We ran r2SCAN meta-GGA on I<sub>10</sub>La<sub>6</sub>Os (space group P-1) and found that its calculated maximum bandgap in the neighbourhood of the Fermi energy is 1.383 eV and its calculated highest occupied to lowest unoccupied eigenvalue gap is 0.392 eV.
When Al<sub>5</sub>B<sub>2</sub>N<sub>7</sub> (space group R3m) is calculated with GGA-PBEsol, the calculated maximum bandgap in the neighbourhood of the Fermi energy is 2.645 eV and the calculated highest occupied to lowest unoccupied eigenvalue gap is 2.645 eV.
We ran r2SCAN meta-GGA on CuF<sub>6</sub>Pb (space group P-1) and found that its calculated maximum bandgap in the neighbourhood of the Fermi energy is 0.641 eV and its calculated highest occupied to lowest unoccupied eigenvalue gap is 0.641 eV.
We ran HSE06 hybrid DFT on ScGa2AlN4 (space group Amm2) and found that its calculated maximum bandgap in the neighbourhood of the Fermi energy is 3.666 eV and its calculated highest occupied to lowest unoccupied eigenvalue gap is 3.666 eV.
When F<sub>N</sub> (4-fold site) in low-pressure BMg<sub>3</sub>N<sub>3</sub> (1 of 18 replaced) is calculated with HSE06 hybrid DFT, the calculated maximum bandgap in the neighbourhood of the Fermi energy is 2.648 eV and the calculated highest occupied to lowest unoccupied eigenvalue gap is 2.648 eV.
When β-InSe is calculated with DD-r2SCANH, the calculated maximum bandgap in the neighbourhood of the Fermi energy is 1.597 eV and the calculated highest occupied to lowest unoccupied eigenvalue gap is 1.597 eV. As measured, it has a band gap of 1.34 eV (12 K, photoluminescence).
When Cd<sub>2</sub>Te<sub>7</sub>Zn<sub>5</sub> (space group P1) is calculated with HSEsol, the calculated maximum bandgap in the neighbourhood of the Fermi energy is 1.794 eV and the calculated highest occupied to lowest unoccupied eigenvalue gap is 1.794 eV.
We ran HSE06 hybrid DFT on As substituting for P in Zn2PN3 (space group Cmc21) (1 in 6) and found that its calculated maximum bandgap in the neighbourhood of the Fermi energy is 3.923 eV and its calculated highest occupied to lowest unoccupied eigenvalue gap is 3.923 eV. Experiment gives undoped Zn2PN3 (Cmc21) a band gap of 4.2 eV (powder, N K-edge X-ray emission and absorption spectroscopy).
We ran MS1 on Al<sub>4</sub>GaN<sub>8</sub>Sc<sub>3</sub> (space group Cm) and found that its calculated maximum bandgap in the neighbourhood of the Fermi energy is 3.415 eV and its calculated highest occupied to lowest unoccupied eigenvalue gap is 3.415 eV.
When As<sub>N</sub> (site 1 of 3) in AlGa<sub>2</sub>N<sub>3</sub> (space group P-4m2) (1 of 24 replaced) is calculated with HISS, the calculated maximum bandgap in the neighbourhood of the Fermi energy is 2.854 eV and the calculated highest occupied to lowest unoccupied eigenvalue gap is 2.854 eV. Experiment gives AlGa2N3 (alloy, P63mc) a band gap of 4.09 eV (film, photoluminescence peak).
When Ru substituting for Si in HfSiO4 (space group I41/amd) (1 in 8) is calculated with DD-PBE0, the calculated maximum bandgap in the neighbourhood of the Fermi energy is 3.014 eV, the calculated highest occupied to lowest unoccupied eigenvalue gap is 3.014 eV, the net magnetic moment of the simulation cell (spin only) is 2 μB and the maximum spin magnetic moment on a single atom is 1.100 μB. Measurements on undoped HfSiO4 (amorphous) find a band gap of 6.0 eV.
We ran HISS on CoCs<sub>2</sub>FS<sub>2</sub> (space group P-3m1) and found that its calculated maximum bandgap in the neighbourhood of the Fermi energy is 2.635 eV and its calculated highest occupied to lowest unoccupied eigenvalue gap is 2.635 eV.
We ran LAK on AgAl<sub>2</sub>LiS<sub>4</sub> (space group I-42m) and found that its calculated maximum bandgap in the neighbourhood of the Fermi energy is 3.242 eV and its calculated highest occupied to lowest unoccupied eigenvalue gap is 3.242 eV.
When Ga<sub>Mg</sub> in post-perovskite GeMgO<sub>3</sub> (space group Cmcm) (1 of 6 replaced) is calculated with r2SCAN meta-GGA, the calculated maximum bandgap in the neighbourhood of the Fermi energy is 2.346 eV and the calculated highest occupied to lowest unoccupied eigenvalue gap is 0.000 eV. In the lab, undoped GeMgO3 (Pbca) shows an optical gap of 5.68 eV (polycrystal, 295 K, diffuse reflectance).
When Ca<sub>Mg</sub> (next to 2 S and 4 Se) in Mg<sub>5</sub>S<sub>4</sub>Se (space group I4/mmm) (1 of 25 replaced) is calculated with HSE06 hybrid DFT, the calculated maximum bandgap in the neighbourhood of the Fermi energy is 3.596 eV and the calculated highest occupied to lowest unoccupied eigenvalue gap is 3.596 eV.
When Sb<sub>Te</sub> (site 1 of 3) in MoSeTe<sub>3</sub>W (space group Pmm2) (1 of 12 replaced) is calculated with r2SCAN+rVV10, the calculated maximum bandgap in the neighbourhood of the Fermi energy is 0.617 eV and the calculated highest occupied to lowest unoccupied eigenvalue gap is 0.000 eV.
We ran DD-r2SCANH on neutral V<sub>Sc</sub> (site 4 of 4) in GaInN<sub>6</sub>Sc<sub>4</sub> (space group Pmm2) (simulation box of 24 atoms) (remark: doubtful: the moment doesn't fit the electron count, so bands are partly filled on this k-mesh) and found that its calculated maximum bandgap in the neighbourhood of the Fermi energy is 1.660 eV, its calculated highest occupied to lowest unoccupied eigenvalue gap is 0.000 eV, its net magnetic moment of the simulation cell (spin only) is 0.749 μB and its maximum spin magnetic moment on a single atom is 0.194 μB.
We ran HSE06 hybrid DFT on Mg<sub>Zn</sub> in O<sub>6</sub>V<sub>2</sub>Zn (space group C2) (1 of 4 replaced) (remark: doubtful: this method may have relaxed the cell to another structure than the given one) and found that its calculated maximum bandgap in the neighbourhood of the Fermi energy is 4.052 eV and its calculated highest occupied to lowest unoccupied eigenvalue gap is 4.052 eV. Experiment gives undoped O6V2Zn (C2/m) a band gap of 2.09 eV (powder, diffuse reflectance).
We ran DSH on Rb3InI4 (space group Cmmm) and found that its calculated maximum bandgap in the neighbourhood of the Fermi energy is 4.917 eV and its calculated highest occupied to lowest unoccupied eigenvalue gap is 4.917 eV.
We ran HSE06+D3(BJ) on neutral V<sub>F</sub> in F<sub>2</sub>O<sub>6</sub>P<sub>2</sub>Zr (space group P-3) (simulation box of 33 atoms) and found that its calculated maximum bandgap in the neighbourhood of the Fermi energy is 3.288 eV, its calculated highest occupied to lowest unoccupied eigenvalue gap is 3.288 eV and its maximum spin magnetic moment on a single atom is 0.290 μB.
We ran GW (G0W0 from r2SCAN) on O<sub>F</sub> in alpha-cristobalite-type BeF<sub>2</sub> (1 of 16 replaced) (remark: doubtful) and found that its calculated maximum bandgap in the neighbourhood of the Fermi energy is 7.253 eV.
We ran PBEsol0 on Te substituting for Br in Ba2HgO2Br2 (space group C2/m) (1 in 8) and found that its calculated maximum bandgap in the neighbourhood of the Fermi energy is 2.360 eV, its calculated highest occupied to lowest unoccupied eigenvalue gap is 1.768 eV, its net magnetic moment of the simulation cell (spin only) is 1 μB and its maximum spin magnetic moment on a single atom is 0.575 μB.
When As<sub>P</sub> in H<sub>2</sub>MnPCO<sub>6</sub> (space group C2/m) (1 of 4 replaced) is calculated with r2SCAN+rVV10, the calculated maximum bandgap in the neighbourhood of the Fermi energy is 2.323 eV and the calculated highest occupied to lowest unoccupied eigenvalue gap is 2.323 eV.
We ran HSE06+D3(BJ) on a neutral In vacancy in InHS (space group P-1) (24-atom cell) (remark: doubtful) and found that its calculated maximum bandgap in the neighbourhood of the Fermi energy is 0.963 eV.